BSi2Ti6 (P-62m, #189) | PBE | volume 15 Å³/atom; vs experiment: volume = 14.86 Å³/atom (diffraction)
F6Na2Th (P-62m, #189) | LDA | volume 12 Å³/atom
hexagonal close-packed Os, (11-20) biaxial strain, ε = +3% | LDA | volume 14 Å³/atom; vs experiment: unstrained Os (P63/mmc): volume = 13.99 Å³/atom (diffraction)
Co4Ge3Si (R3, #146), (0001) biaxial strain, ε = +3% | PBEsol | volume 12 Å³/atom
Cs6CuAgO2 (P-6m2), -0.5% biaxial strain in the (0001) plane | PET-OMat-S (machine-learned potential) | volume 42 Å³/atom
AlGa2P3 (Imm2, #44) | GFN1-xTB (tight binding) | volume 22 Å³/atom
Ag2Cu7SbSn2 (P3m1, #156) | WC | volume 15 Å³/atom
C2SiTi (P3m1, #156), P3m1-type order, 38% pairs of dissimilar atoms | PET-OMat-S (machine-learned potential) | volume 12 Å³/atom
CrHV (Cm, #8) | PET-MAD-S 1.6 (machine-learned potential) | volume 9 Å³/atom
La2ScRuO6 (P4/mmm), at 3 GPa | MACE-MPA-0 (machine-learned potential) | volume 13 Å³/atom
Ag5CuSn6 (P-3m1) | SevenNet-l3i5 (machine-learned potential) | volume 23 Å³/atom
FeO2Sr (P4/mmm, #123), (100)-layered antiferromagnetic order | LDA | volume 12 Å³/atom; vs experiment: FeO2Sr (P4/mmm): volume = 13.84 Å³/atom (diffraction)
hcp Ru (P6_3/mmc, #194), (0001) biaxial strain, ε = +0.5% | optB88-vdW | volume 14 Å³/atom; vs experiment: unstrained Ru (P63/mmc): volume = 13.55 Å³/atom (diffraction)
bcc Ca | r2SCAN | volume 43 Å³/atom; vs experiment: Ca (Fm-3m): volume = 43.34 Å³/atom (diffraction)
Mg2O5Zn3 (Imm2, #44) | rigid-ion Morse (force field) | volume 12 Å³/atom
SiTa (Cmmm, #65) | LAK | volume 16 Å³/atom